## NaLi2Zr3Rh3Sn3 in Imm2, orthorhombic
GGA-PBEsol results
shear sound speed (polycrystalline): 2.917 km s⁻¹
Debye temperature (elastic): 377.6 K

## Mg5Se2Te3 in I-4m2, tetragonal
HSE06 results
calculated E_g^dir: 3.049 eV
isotropic shear modulus μ (Hill approximation): 14.67 GPa
Young's modulus E in the Hill approximation: 39.34 GPa
C11: 65.82 GPa
C12: 24.10 GPa
C13: 35.49 GPa

## Cu2O in Pn-3m, +3% biaxial strain in the (110) plane
rigid-ion Morse (force field) results
energy difference ΔE with respect to the unstrained lattice: 5.670 meV per atom
mean biaxial stress (tension positive): 2.494 GPa

## HfSiO4 in I41/amd, -2% uniaxial strain along [110]
PET-MAD-S 1.6 (machine-learned potential) results
mean atomic volume: 10.7 Å³/atom
measured: unstrained HfSiO4 (I41/amd): volume 10.73 Å³/atom (diffraction)